Computed values

crystal & space group & system & functional & remark & result & experiment \\
\hline
Al4NbRu2Ti & P-4m2, tetragonal & - & revPBE & - & average DOS within approximately ±0.4 eV of the Fermi level 0.417 states/eV per atom & - \\
CoGeNiSi & Pmm2, orthorhombic & - & DFT (LDA) & - & average DOS within approximately ±0.4 eV of the Fermi level 0.536 states/eV per atom & - \\
FeMnNiPt & P4mm, tetragonal & - & DFT-PBEsol & - & average DOS within approximately ±0.4 eV of the Fermi level 0.939 states/eV per atom; spin polarization ratio near the Fermi energy -26.11 %; largest on-site spin moment 3.366 Bohr magnetons & - \\
Ga2Sr & I41/amd, tetragonal & - & revPBE+D3(BJ) & - & average DOS within approximately ±0.4 eV of the Fermi level 0.567 states/eV per atom & - \\
HfNbNiSi4Zr & Pm, monoclinic & 1/1 SL & DFT-PBE & - & average DOS within approximately ±0.4 eV of the Fermi level 0.458 states/eV per atom & - \\
AgAuCu2Sn2 & I4mm, tetragonal & 1/1 SL & DFT-r2SCAN & - & average DOS within approximately ±0.4 eV of the Fermi level 0.320 states/eV per atom & - \\
Br2Pd & R-3m, rhombohedral & - & rev-vdW-DF2 & doubtful & average DOS within approximately ±0.4 eV of the Fermi level 1.348 states/eV per atom & - \\
CoFeMnNi & Pmmn, orthorhombic & 1/1 SL & DFT-PBE & - & average DOS within approximately ±0.4 eV of the Fermi level 1.189 states/eV per atom; spin polarization ratio near the Fermi energy -18.53 %; largest on-site spin moment 2.821 Bohr magnetons & - \\
face-centered tetragonal In & - & - & DFT (LDA) & - & average DOS within approximately ±0.4 eV of the Fermi level 0.478 states/eV per atom; unscreened plasma energy averaged over polarisation directions 9.894 eV; ħω_p,ab 9.951 eV; Drude plasma frequency for light polarized along c 9.778 eV; direction-averaged ρλ 7.580 10⁻¹⁶ Ω m²; resistivity–mean free path product in the basal plane 7.449 10⁻¹⁶ Ω m² & plasma energy 10.9 eV (unrestricted Drude plus two-Lorentz fit) \\
MoNbSe4 & P-6m2, hexagonal & - & DFT-PBEsol & - & average DOS within approximately ±0.4 eV of the Fermi level 0.391 states/eV per atom & - \\
MoReW6 & P2/m, monoclinic & 1/1 SL & revPBE & - & average DOS within approximately ±0.4 eV of the Fermi level 0.613 states/eV per atom & - \\
Hf2S2SeTe & P3m1, trigonal & - & optB88-vdW & - & average DOS within approximately ±0.4 eV of the Fermi level 0.159 states/eV per atom & - \\
Ge4S3Se4Te & P3m1, trigonal & - & DFT (LDA) & - & average DOS within approximately ±0.4 eV of the Fermi level 0.366 states/eV per atom & - \\
AlInMnNi & P4mm, tetragonal & 1/1 SL & PW91 & - & average DOS within approximately ±0.4 eV of the Fermi level 0.543 states/eV per atom; spin polarization ratio near the Fermi energy -10.21 %; largest on-site spin moment 2.755 Bohr magnetons & - \\
Mo3Ir & Pm-3n & - & DFT-PBEsol & - & average DOS within approximately ±0.4 eV of the Fermi level 1.129 states/eV per atom & - \\
Co3GeSi & P-6m2, hexagonal & 1/1 SL & DFT-PBE & - & average DOS within approximately ±0.4 eV of the Fermi level 0.963 states/eV per atom; spin polarization ratio near the Fermi energy -33.88 %; largest on-site spin moment 0.793 Bohr magnetons & - \\
ZrTiWN3 & P3m1 & - & DFT-PBEsol & - & average DOS within approximately ±0.4 eV of the Fermi level 0.449 states/eV per atom & - \\
C4HfNbTa2V2 & Pc, monoclinic & 2/2 SL & DFT-r2SCAN & - & average DOS within approximately ±0.4 eV of the Fermi level 0.290 states/eV per atom & - \\
Sc2TaNbRu2Fe2 & Pma2 & 2 + 2 superlattice & DFT-PBEsol & - & average DOS within approximately ±0.4 eV of the Fermi level 0.460 states/eV per atom; spin polarization ratio near the Fermi energy 12.89 % & - \\
AlGa3N2PSb & Pm, monoclinic & 2/2 SL & DFT-PBEsol & - & average DOS within approximately ±0.4 eV of the Fermi level 0.182 states/eV per atom & - \\
ordered Sn0.5Si0.5 & R-3m, rhombohedral & - & SCAN & - & average DOS within approximately ±0.4 eV of the Fermi level 0.192 states/eV per atom & - \\
Au2Bi2PNCl2 & R3m & 1 + 1 superlattice & rSCAN & - & average DOS within approximately ±0.4 eV of the Fermi level 0.336 states/eV per atom & - \\
CMo2NRuTi & Imm2, orthorhombic & 1/1 SL & DFT-r2SCAN & - & average DOS within approximately ±0.4 eV of the Fermi level 0.513 states/eV per atom & - \\
As2Sc2Se2Zr & Pmmm, orthorhombic & - & WC & - & average DOS within approximately ±0.4 eV of the Fermi level 0.364 states/eV per atom & - \\